Simulation summary

ordered Al₀.₅Ga₀.₅N (P3m1) / DFT (LDA) / theoretical smallest direct gap: 3.172 eV
corundum-type Ti₂O₃ (R3̄c), -1% [112̄0] uniaxial strain / GFN1-xTB (tight binding) / density of states within about 0.2 eV of the Fermi level: 1.792 states/eV per atom / energy relative to the unstrained cell: 0.450 meV/atom / uniaxial stress, positive in tension: -1.651 GPa
BaSn3O4, sheet, on the lattice of PbSn3O4 / DFT-PBE (remark: doubtful) / electron affinity: 1.26 eV
HAlO₂ (Pmn2₁) / PET-OMat-S+D3(BJ) (machine-learned potential) / volume: 7.1 Å³/atom; vs experimental value: volume = 7.05 Å³/atom (diffraction)
WVMo₂S₈ (P6̄m2) / r2SCAN+rVV10 / density of states within about 0.4 eV of the Fermi level: 0.102 states/eV per atom / spin polarisation near the Fermi level: -38.86 % / largest spin moment on one atom: 0.963 μB
wurtzite AlSb, -0.75% [0001] uniaxial strain / RPBE+D3 / lowest optical phonon at the zone centre (negative if imaginary): 45.50 cm⁻¹
MoW₂Si₆ (C222), -1% [001] uniaxial strain / r2SCAN+rVV10 / volume: 13.2 Å³/atom
ZrGeTe (P4/nmm), +2.4% [001] uniaxial strain / PBE+D3(BJ) / mean transverse strain: -0.769 %
GeSi5N8 (I-4), at 8 GPa / DFT-PBEsol (remark: without LO-TO splitting) / top optical phonon: 972 cm-1
Cd₂AgCCl (P4/mmm) / DFT-PBE (remark: without LO-TO splitting) / top optical phonon: 482 cm-1
Ba2TiNbO6 (P4/mmm), +2% biaxial strain in the (001) plane / PET-OMat-S (machine-learned potential) / volume: 14.1 Å³/atom
Ni₄Co₂FeMn (Pmm2), +0.5% [001] uniaxial strain / DFT-PBEsol / density of states within about 0.2 eV of the Fermi level: 1.083 states/eV per atom / spin polarisation near the Fermi level: -5.12 % / largest spin moment on one atom: 2.735 μB / energy relative to the unstrained cell: 0.134 meV/atom / uniaxial stress, positive in tension: 0.866 GPa
TaMoCo4 (F-43m) / EAM (force field) / longitudinal speed of sound in a polycrystal: 5.027 km/s / transverse speed of sound in a polycrystal: 2.550 km/s / elastic Debye temperature: 362.2 K
Ga₄In₃As₇ (R3m) / PET-OMAD-S (machine-learned potential) / lowest optical phonon at the zone centre (negative if imaginary): 26.50 cm⁻¹
W₃Zr₂NbN₆ (P3m1) / MACE-MPA-0 (machine-learned potential) / energy of formation: -0.71 eV/atom
Co2Pt2GeSi3 (Pm) / RPBE / density of states within about 0.2 eV of the Fermi level: 0.288 states/eV per atom
rock-salt PbTe (Fm-3m), -1.2% uniaxial strain along [001] / GW (G₀W₀@PBE) / theoretical band gap: 1.02 eV; vs experimental value: unstrained PbTe (rock salt, Fm-3m): band gap = 0.32 eV (300 K, earlier experiment)
MnFe2CoGe2 (P3m1) / MACE-MPA-0 (machine-learned potential) / shear modulus (Hill average): 72.50 GPa / Young's modulus (Hill average): 187.5 GPa / elastic constant C11: 283.3 GPa / elastic constant C12: 114.5 GPa / elastic constant C13: 72.37 GPa / elastic constant C33: 277.4 GPa
ordered Ga₀.₄Al₀.₆Sb (Cm), -1.5% (001) biaxial strain / DFT-PBE / lattice constant a: 14.38 Å / lattice constant b: 4.342 Å / lattice constant c: 10.80 Å / density: 4.653 g/cm³ / mean distance to the nearest neighbour: 2.671 Å / shortest distance from Sb to its first shell of neighbours: 2.666 Å
TaCu₃Te₃Se (R3m), -1.2% (101̄0) biaxial strain / DFT-PBEsol / theoretical smallest direct gap: 1.461 eV
Na2ClBr (R-3m), -1% biaxial strain in the (10-10) plane / PBE+D3(BJ) / volume: 23.5 Å³/atom
Pb3P2As4I4 (P3m1) / rev-vdW-DF2 / lattice constant a: 7.118 Å / lattice constant c: 10.52 Å / density: 5.363 g/cm³ / mean distance to the nearest neighbour: 2.558 Å
Bi₂OSe₂, two-dimensional crystal, lattice parameters set to Bi₂OS₂ values / DFT-PBEsol / electron affinity: 3.99 eV
ordered Hf₀.₇₅Zr₀.₂₅O₂ (Amm2) / DFT-PBE (remark: doubtful) / hole mass (harmonic mean over directions): 1.206 m_e